Computed values

When B3Al5As3Sb5 (R3m) is calculated with HSE06, the computed electronic band gap is 0.0 eV.
When Fe6CoSi (P4/mmm, No. 123) (under biaxial strain of +1.5% in the (110) plane) is calculated with PBEsol+DMFT, the computed electronic band gap is 0.0 eV.
We ran r²SCAN on Sn3Sb2Se6 (P-31m) (+0.75% shear strain between [11-20] and [0001]) and found that its computed electronic band gap is 0.0 eV.
When Cd2BiSbO6 (R-3, No. 148) is calculated with PBEsol+D3, the computed electronic band gap is 2.1 eV.
When ZrPd5Ga (P4/mmm, No. 123) (under uniaxial strain of +2% in the [001] direction) is calculated with r²SCAN, the computed electronic band gap is 0.0 eV.
We ran HSE06 on V2CoIrSi2 (P-4m2, No. 115) (fixed Nb2CoIrSi2 cell) and found that its computed electronic band gap is 1.4 eV.
We ran evGW0@r2SCAN on TiNBr (R-3m, No. 166) (under biaxial strain of +0.75% in the (0001) plane) and found that its computed electronic band gap is 1.9 eV.
When Nb2WCo5 (Imm2) (on the lattice of Nb2WMo5) is calculated with r2SCAN+rVV10, the computed electronic band gap is 0.0 eV.
We ran HSE06 on Mg2ZrRu4Ge (P4/mmm) and found that its computed electronic band gap is 0.0 eV.
When wurtz-kesterite Cu2ZnSiS4 (-4.5% biaxial (001) strain at constant perpendicular cell length) is calculated with GW (G0W0 from r2SCAN), the computed electronic band gap is 2.9 eV. Experiment gives unstrained Cu2ZnSiS4 (orthorhombic, wurtzite-derived, Pmn21) a band gap of 3.04 eV.
When AgAlSe2 (Cm) is calculated with HSE06, the computed electronic band gap is 0.0 eV. Experimentally, AgAlSe2 (I-42d) has a band gap of 2.7 eV (powder, diffuse reflectance).
We ran LMBJ on Li2YScSe4 (P2/m) and found that its computed electronic band gap is 1.8 eV.
We ran SG4 on ordered Ta1.5Nb0.5Mo (I4/mmm, No. 139) (+1% biaxial (001) strain at constant perpendicular cell length) and found that its computed electronic band gap is 0.0 eV.
We ran M11 on Cs2AuBi (Cmcm) (+3% biaxial strain in the (100) plane) and found that its computed electronic band gap is 4.8 eV.
When PtSn4-type IrSn4 (under biaxial strain of -3.6% in the (010) plane) is calculated with HSE06, the computed electronic band gap is 0.0 eV. Experiment gives unstrained IrSn4 (I41/acd) a band gap of 0 eV (a metal, no gap).
We ran HSE06 on C18H4I4N4S4 (P-1, No. 2) and found that its computed electronic band gap is 2.1 eV.
We ran HSE06 on CrCo4Ga3 (P4/mmm, No. 123) (at a pressure of 4 GPa) and found that its computed electronic band gap is 0.0 eV.
When Y3IrZn2 (P4/mmm) is calculated with HSE06, the computed electronic band gap is 0.0 eV.
We ran HSE06 on CaPbSn2Te4 (Imma) (Imma order with 62% unlike pairs) and found that its computed electronic band gap is 0.6 eV.
We ran HSE06 on Ge2SnSSe2 (Imm2) and found that its computed electronic band gap is 0.2 eV.
When Si3CO8 (C2, No. 5) is calculated with r2SCAN+D3(BJ), the computed electronic band gap is 6.8 eV.
When ZrSn2S3Se3 (R3) is calculated with PBE0, the computed electronic band gap is 1.8 eV.
We ran HSE06+D3(BJ) on C5H6IN3O2 (P212121) (at 2 GPa) and found that its computed electronic band gap is 2.6 eV. Experimentally, C5H6IN3O2 (P212121) at ambient pressure has an optical gap of 2.53 eV (UV-Vis transmission cutoff).
When Pb5Bi2O2 (P4/mmm, No. 123) (fixed Ba5Bi2O2 cell) is calculated with HSE06, the computed electronic band gap is 0.0 eV.
When KNbO3 (Pm-3m) (+1% uniaxial strain along [001]) is calculated with HSE06, the computed electronic band gap is 2.8 eV.
When Ti3Rh (Cmcm, No. 63) is calculated with HSE06, the computed electronic band gap is 0.0 eV.
When Hf4Ni4BiSb3 (P2_1/m, No. 11) is calculated with HSE06+D3(BJ), the computed electronic band gap is 0.0 eV.
We ran DD-RSH-CAM on WSSe (R3m, No. 160) and found that its computed electronic band gap is 1.6 eV. Measurements on WSSe (R3m) find an optical gap of 1.84 eV (film, 1 layer, photoluminescence band centre).
We ran WC on delta2-MoN and found that its computed electronic band gap is 0.0 eV. In the lab, MoN (phase not stated) shows a band gap of 0 eV (a metal, no gap).
We ran PBEsol on Hf2V2C3N (R-3m, No. 166) and found that its computed electronic band gap is 0.0 eV.
We ran HSE06 on K2HgTiSe4 (I-42m, No. 121) and found that its computed electronic band gap is 2.5 eV.
When ZnS (P3m1) is calculated with GLLB-SC, the computed electronic band gap is 3.7 eV. Experiment gives ZnS (phase not stated) a band gap of 3.6 eV (300 K).